First-principles data

Crystal; Space group; Functional; Mean atomic volume [Å³ per atom]; lab value
rock salt ZrN; Fm-3m, No. 225; PBE; 12.2; volume = 11.99 Å³/atom (diffraction)